First-principles data

formula	space group	method	volume [Å^3/atom]	measured
MgHfRuIr	F$\bar{4}$3m, #216	r2SCAN	15.9	-
TiTa$_2$Sb	P4$_2$/mmc, #131	r2SCAN	18.1	-
Fr$_4$OsO$_6$	R$\bar{3}$c, #167	r2SCAN	24.0	-
U2Ir3Si5	Ibam	r2SCAN	16.8	-
ThCoBi	F-43m	r2SCAN	23.9	-
Zr5Ni2Ir	I4/mcm	r2SCAN	18.7	-
YRhO3	Cmcm	r2SCAN	11.2	-
Fe$_5$Cu	Cmmm, #65	r2SCAN	11.8	-
Na$_2$CaF$_4$	I4$_1$/amd, #141	r2SCAN	12.8	-
Li2CeSnCl8	P-1	r2SCAN+rVV10	26.6	-
L21 NdAu2In	-	r2SCAN	22.3	volume = 21.71 Å³/atom (diffraction)
PdPt$_2$	I4/mmm, #139	r2SCAN	15.2	-